DFT results

compound & symmetry & system & theory & remark & result & experiment \\
\hline
As$_2$Te$_2$Se & C2/m, No. 12 & - & HSE06 & - & calculated smallest direct gap 1.06 eV & - \\
SiTeS & P2$_1$/c, No. 14 & - & r2SCAN & - & calculated density 3.32 g/cm³; decomposition energy (negative if stable) 25 meV per atom; cohesive energy of the solid 3.69 eV per atom & - \\
CsSi2 & P-3m1 & spin-orbit: if heavy & anisotropic Eliashberg theory in r2SCAN & - & superconducting transition temperature from anisotropic Eliashberg theory in r2SCAN, including any correction for spin-orbit coupling 1.4 K & - \\
Ca$_3$P$_2$F$_4$ & C222$_1$, No. 20 & - & r2SCAN & - & calculated band gap E$_g$ 1.19 eV & - \\
Fe4CoRh & P3m1 & - & r2SCAN & - & magnetic moment per atom 2.36 μB per atom & - \\
B2 LuIr & Pm$\bar{3}$m, No. 221 & - & r2SCAN, from the Fermi surface & - & average plasma frequency ω$_p$ 3.96 eV & - \\
TlAl3As4 & Pmn21 & - & r2SCAN+rVV10 & - & calculated band gap E$_g$ 1.10 eV & - \\
RaGe$_2$Te$_3$Se$_2$ & Fd$\bar{3}$m, No. 227 & - & r2SCAN+rVV10 & - & B$_0$ 27 GPa & - \\
MgBeO$_2$ (110) surface & I$\bar{4}$2d, No. 122 & - & r2SCAN+rVV10 & - & γ$_{surf}$ 1.54 J m⁻² & - \\
Al$_2$CN & Pm, No. 6 & - & r2SCAN & the magnetic order is undecided & magnetic moment per atom 0.15 μB per atom & - \\
cubic YOF (110) surface & F$\bar{4}$3m, No. 216 & - & r2SCAN & - & ionization potential 5.59 eV & - \\
Tc & P63/mmc & (10-11) surface & r2SCAN & - & γ$_{surf}$ 2.94 J m⁻² & - \\
Te$_3$Se$_3$ & R3, No. 146 & - & r2SCANh & - & cell volume per atom 33.4 Å3/atom & - \\
ScTi(BO$_3$)$_2$ (11$\bar{2}$) surface & P2/c, No. 13 & - & r2SCAN & - & γ$_{surf}$ 0.93 J m⁻² & - \\
bcc SF6 & Im-3m & - & BSE on r2SCAN & - & F K-edge linear dichroism 0.00 Mb; BSE core-exciton binding energy of the first F K-edge peak 6.0 eV & - \\
Nb$_2$GaN & P6$_3$/mmc, No. 194 & spin-orbit: if heavy & isotropic Eliashberg theory in r2SCAN & - & superconducting critical temperature T$_c$ (isotropic Migdal–Eliashberg, r2SCAN, with any spin–orbit coupling correction) 0.5 K & - \\
InZnCdOF₅ & No. 35 & - & r2SCAN+rVV10 & - & cell volume per atom 13.3 Å3/atom & - \\
Ag4Hf3S8 & P4332 & - & HSE06 & - & calculated smallest direct gap 2.29 eV & - \\
PtTiO$_4$ & Cmmm, No. 65 & temperature: 300, mass of: Pt, mass: 48.0 & Boltzmann equation in r2SCAN+U, with Pt's mass set to 48 & - & average lattice thermal conductivity at 300 K (BTE, r2SCAN+U) with the atomic mass of one element changed 27.36 W m-1 K-1; maximum directional κ$_{lat}$ at T = 300 K from the phonon BTE with r²SCAN+U force constants and an artificial mass for one element 43.70 W m-1 K-1; r2SCAN+U BTE phonon thermal conductivity κ$_{ph}$ in the direction of poorest heat conduction at 300 K, with one element's atomic mass changed 18.57 W m-1 K-1; lattice thermal conductivity anisotropy ratio κ$_{max}$/κ$_{min}$ at 300 K (BTE, r2SCAN+U, one element's mass changed) 2.35; mean lattice thermal conductivity κ$_l$ at 300 K with all elements monoisotopic and one assigned a different mass (Boltzmann transport, r2SCAN with a Hubbard U) 27.67 W m-1 K-1; mean phonon Γ/ω at 300 K (r2SCAN+U BTE, atomic mass of one species altered) 1.65 % & - \\
Pd$_2$AuCd & P4/mmm, No. 123 & - & r2SCAN & - & calculated density 13.11 g/cm³; decomposition energy (negative if stable) -13 meV per atom; cohesive energy of the solid 3.52 eV per atom; electronic DOS g(E$_F$) 0.23 per eV per atom & - \\
Ru3OsSi4 & R-3m & - & r2SCAN & - & calculated band gap E$_g$ 0.00 eV & - \\
O3-NaRhO2 & R-3m & - & HSE06 & - & calculated band gap E$_g$ 3.22 eV & band gap 1.8 eV (298 K, UV-vis diffuse reflectance) \\
AgAuSiSe$_3$ & Cc, No. 9 & - & HSE06 & - & calculated smallest direct gap 2.22 eV & - \\
ErMg$_2$SeS$_2$ (10$\bar{1}$2) surface & P$\bar{3}$m1, No. 164 & - & r2SCAN & - & E$_{vac}$ − E$_F$ 2.44 eV & - \\
SbOF (100) surface & P2$_1$/c, No. 14 & - & r2SCAN+rVV10 & - & γ$_{surf}$ 0.22 J m⁻² & - \\
ScGaO$_3$ & I$\bar{4}$m2, No. 119 & - & r2SCAN & - & B$_0$ 187 GPa & - \\
Cs$_2$PbO$_3$ & Cmcm, No. 63 & - & HSE06+D3 & - & calculated smallest direct gap 3.09 eV; calculated density 6.68 g/cm³; decomposition energy (negative if stable) -67 meV per atom & - \\
ZnGaGeN$_3$ (100) surface & Pna2$_1$, No. 33 & - & r2SCAN & - & γ$_{surf}$ 1.81 J m⁻² & - \\
ScAlSe3 & R3m & - & TASK & - & calculated TASK lowest direct band gap minus fundamental band gap 0.58 eV & - \\
MgSe$_2$ & Pnnm, No. 58 & - & r2SCAN & - & calculated density 4.34 g/cm³; decomposition energy (negative if stable) 40 meV per atom; cohesive energy of the solid 3.21 eV per atom & - \\
Ta$_5$Sn$_2$Ge & I4/mcm, No. 140 & - & r2SCAN+rVV10 & - & E$_{form}$ -0.16 eV per atom & - \\
Mg2Al2S5 & P-3m1 & - & optB86b-vdW & - & E$_{form}$ -1.33 eV per atom & - \\